Co3C2Se2O10 (C2/m), Ni substituting for Co (site 1 of 2), 1 in 6 by GW (G0W0 from r2SCAN) → theoretical largest eigenvalue gap in the neighborhood of the Fermi level 3.051 eV, theoretical HOMO-LUMO energy gap ΔE_HL 3.051 eV
K7NbAs4 (Pmn21), neutral potassium vacancy defect (VK) (3-fold site), 24-atom simulation cell by DD-RSH-CAM → theoretical largest eigenvalue gap in the neighborhood of the Fermi level 1.225 eV, M_tot per cell 1 Bohr magnetons, largest single-site spin moment (m_max) 0.198 Bohr magnetons; vs measured: undoped K7NbAs4 (Pmn21): band gap = 1.8 eV